Simulation summary

PET-OMat-S (machine-learned potential) gives orthorhombic InGa₂N₂As [Imm2, orthorhombic] a cell volume per atom of 16.6 Å3/atom.
DFT-PBEsol predicts that orthorhombic LaGaAl [Amm2, orthorhombic] has a ΔHf of -0.60 eV/atom.
DFT-HSE06 gives monoclinic BeZnCd₄Te₆ [Cm, monoclinic] (remark: without LO-TO splitting) a highest-frequency Γ mode without LO–TO splitting of 415 cm⁻¹.
r2SCAN0 predicts that orthorhombic Ba₃CaTe₄ [Cmmm, orthorhombic] (-1% biaxial strain in the (001) plane) has a computed Eg^dir of 3.107 eV.
DFT-PBEsol predicts that tetragonal RbCsAu₄P₂ [I4̄m2, tetragonal] has a lowest zone-centre optic mode frequency (negative when imaginary) of 23.22 cm⁻¹.
PET-OMAD-S (machine-learned potential) gives B2 CoGa [Pm-3m] (-1% uniaxial strain along [001]) (remark: without LO-TO splitting) a highest-frequency Γ mode without LO–TO splitting of 239 cm⁻¹.
DFT-HSE06 gives ScGaCO [R-3m] (on the lattice of ScAlCO) a computed VBM–CBM gap of 1.44 eV.
HSE06+D3 gives triclinic ScBrCl₂ [P1, triclinic] a computed VBM–CBM gap of 4.73 eV.
B1WC predicts that Sc2InAlN4 [C2/m] (-2.4% uniaxial strain along [100], other dimensions held) has a computed Eg^dir of 3.036 eV.
N12 gives orthorhombic Al₂TaAsO₈ [Cmmm, orthorhombic] a directional harmonic mean hole mass ⟨1/mh*⟩⁻¹ of 1.745 m0.
HLE17 gives MgSiO₃ post-perovskite [Cmcm, orthorhombic] a computed Eg^dir of 5.709 eV. When MgSiO3 (enstatite, Pbca) is measured, the band gap is 8.8 eV (300 K, normal-incidence specular reflectance).
DFT-r2SCAN gives orthorhombic InAl₃P₃As [Pmm2, orthorhombic] (on the lattice of GaAl3P3As) a mean nearest-neighbour distance of 2.363 angstrom and an average distance from the In site to its 4 nearest neighbors of 2.483 angstrom.
DFT-HSE06 predicts that delafossite PdCoO₂ [R3̄m, rhombohedral] (+1% uniaxial strain along [0001]) has a computed VBM–CBM gap of 0.00 eV. Measurements on unstrained PdCoO2 (R-3m) find a band gap of 0 eV (a metal, no gap).
HSE06+D3(BJ) gives InGaSb2Se2 [Pm] an energy of mixing ΔE_mix (reference states: InSbSe and GaSbSe, both in space group Pm) of 8.612 meV atom⁻¹.
DFT-r2SCAN predicts that orthorhombic Cu₃VS₂Te₂ [Cmm2, orthorhombic] has a lattice parameter along the a axis of 7.797 angstrom, a lattice constant b of 8.203 angstrom, a unit-cell parameter c of 5.620 angstrom, a ρ of 5.182 g/cc and a mean nearest-neighbour distance of 2.323 angstrom.
DFT-PBEsol predicts that orthorhombic SrAl [Cmcm, orthorhombic] has a lattice parameter along the a axis of 4.782 angstrom, a lattice constant b of 12.05 angstrom, a unit-cell parameter c of 4.524 angstrom, a ρ of 2.920 g/cc and a mean nearest-neighbour distance of 3.033 angstrom. When SrAl (phase not stated) is measured, the density is 2.782 g/cm³ (X-ray density).